{"compound": "InAlAsSb", "space_group": "Pmm2", "method": "MACE-MPA-0 (machine-learned potential)", "ΔEf [eV/atom]": -0.22}
{"compound": "lanthanum gold copper selenide (La2AuCuSe4)", "space_group": "Pma2", "system": "(001)-plane biaxial strain: -2.4%", "method": "MACE-MPA-0 (machine-learned potential)", "strain energy Es [meV atom⁻¹]": 6.567, "average of the two in-plane principal stresses (tension taken as positive) [GPa]": -1.745}
{"compound": "carbon", "system": "atomically thin sheet, isotropic in-plane strain of -0.8%", "method": "PET-OMat-S (machine-learned potential)", "strain energy Es [meV atom⁻¹]": 4.347, "average in-plane stress σ2D (+ tensile, − compressive) [N/m]": -3.350}
{"compound": "GeSiN2O", "space_group": "Cc", "system": "(100)-plane biaxial strain: +0.5%", "method": "LDA", "average electron effective mass [mₑ]": 0.47}
{"compound": "GaAlNSb", "space_group": "Pmm2", "method": "MS2", "theoretical band gap [eV]": 0.00}
{"compound": "barium vanadium iron oxide (BaVFeO4)", "space_group": "Cm", "method": "PBE+U", "ΔEf [eV/atom]": -2.40}
{"compound": "tin zirconium oxide (SnZrO3)", "space_group": "P4mm", "method": "PBEsol", "atomic volume [Å³/atom]": 14.2}
{"compound": "Ni-Cu-Al compound NiCu2Al3", "space_group": "P4/mmm", "method": "PBEsol", "mean density of states in a window of roughly ±0.2 eV centred on EF [states/eV per atom]": 0.224}
{"compound": "magnesium copper manganese oxide (Mg14CuMnO16)", "space_group": "P4/mmm", "method": "PBEsol", "largest on-site spin moment [μB]": 4.048}
{"compound": "Ag-Cu-Zn compound AgCuZn2", "space_group": "P4/mmm", "method": "MS2", "theoretical band gap [eV]": 0.00}
{"compound": "arsenic trisulfide", "system": "atomically thin sheet", "method": "PBEsol", "average electron effective mass [mₑ]": 0.89}
{"compound": "Sr-Zr-Bi compound SrZrBi2", "space_group": "R-3m", "method": "PBEsol", "unit cell dimension a [angstrom]": 4.304, "lattice constant c [angstrom]": 23.13, "density [g/cm3]": 8.012, "avg. NN distance rNN [angstrom]": 3.073}
{"compound": "Cd2AsCl", "space_group": "P3m1", "method": "AM05", "atomic volume [Å³/atom]": 29.4}
{"compound": "InAgOSe", "space_group": "P3m1", "method": "MACE-MPA-0 (machine-learned potential)", "ΔEf [eV/atom]": -0.53}
{"compound": "Cr2VTe4", "space_group": "C2/m", "system": "-1% biaxial strain in the (001) plane", "method": "PBEsol", "longest Cr–X distance (X = first-shell neighbor) [angstrom]": 2.963, "εzz (z normal to the (001) plane) [%]": 0.520}
{"compound": "magnesium zinc selenide (MgZnSe2)", "space_group": "P3m1", "method": "PBEsol+D3(BJ)", "ΔEf [eV/atom]": -0.84}
{"compound": "BaSrFeH6", "space_group": "F-43m", "method": "PBEsol", "ΔEf [eV/atom]": -0.53}
{"compound": "vanadium tin oxide (VSn3O8)", "space_group": "P2", "method": "PET-OMat-S (machine-learned potential)", "lowest optical phonon frequency at Γ (imaginary shown as negative) [1/cm]": -206.1}
{"compound": "SnCd3Hf4O12", "space_group": "Im-3", "method": "PBEsol", "density [g/cm3]": 8.929, "avg. NN distance rNN [angstrom]": 2.137, "unit cell dimension a [angstrom]": 7.972, "average of the 4 shortest interatomic distances from the Cd site [angstrom]": 2.249}
{"compound": "manganese distannide", "space_group": "Fddd", "method": "MACE-MPA-0 (machine-learned potential)", "remark": "not the ground state", "atomic volume [Å³/atom]": 20.3, "measured": "MnSn2 (I4/mcm): volume 20.13 Å³/atom (diffraction)"}
{"compound": "Fe-Co-Ni compound Fe8Co5Ni3", "space_group": "P2/m", "system": "(001)-plane biaxial strain: -1.6%", "method": "PBE", "mean density of states in a window of roughly ±0.4 eV centred on EF [states/eV per atom]": 0.985, "DOS spin polarization near EF [%]": -66.95, "largest on-site spin moment [μB]": 2.733, "strain energy Es [meV atom⁻¹]": 4.621, "average of the two in-plane principal stresses (tension taken as positive) [GPa]": -3.463}
{"compound": "CaScFe4", "space_group": "F-43m", "method": "PBEsol", "atomic volume [Å³/atom]": 14.2}
{"compound": "EuScMn4P4", "space_group": "P2/m", "method": "PBEsol", "magnetic moment per atom [μB per atom]": 1.41}
{"compound": "SnGeSi2O8", "space_group": "C2", "method": "LDA", "remark": "doubtful: it relaxed to a cell whose proportions differ from the given one's by over 8%", "theoretical direct gap Eg,dir [eV]": 3.022}
{"compound": "Pd4SiGe3", "space_group": "I4mm", "system": "uniaxial strain ∥ [100]: -2.4%, transverse dimensions constant", "method": "PBE+rVV10L", "mean density of states in a window of roughly ±0.2 eV centred on EF [states/eV per atom]": 0.261, "strain energy Es [meV atom⁻¹]": 7.268, "uniaxial tensile stress (negative in compression) [GPa]": -6.442}
{"compound": "K3NaCrCl6", "space_group": "R-3m", "system": "at 4 GPa", "method": "PBEsol", "atomic volume [Å³/atom]": 23.8}
{"compound": "rock-salt ZrN", "space_group": "Fm-3m", "system": "-2.4% uniaxial strain along [001]", "method": "SevenNet-l3i5 (machine-learned potential)", "strain energy Es [meV atom⁻¹]": 10.10, "uniaxial tensile stress (negative in compression) [GPa]": -11.44}
{"compound": "Mg3CdZn2O6", "space_group": "Pm", "method": "mBJ", "theoretical direct gap Eg,dir [eV]": 2.874}
{"compound": "germanium telluride", "system": "atomically thin sheet", "method": "r2SCAN+rVV10", "theoretical band gap [eV]": 0.60}
{"compound": "hafnium titanium niobium nitride (HfTiNbN3)", "space_group": "Cmcm", "method": "r2SCAN", "remark": "doubtful: it includes the strain energy of another functional's geometry", "energy relative to the I4mm ordering [meV atom⁻¹]": 8.917}
{"compound": "platinum silicide", "space_group": "P4/nmm", "method": "PBEsol", "mean density of states in a window of roughly ±0.2 eV centred on EF [states/eV per atom]": 0.131}
{"compound": "SnGe3SSe3", "space_group": "Pm", "method": "GW (G₀W₀@PBE)", "theoretical band gap [eV]": 0.87}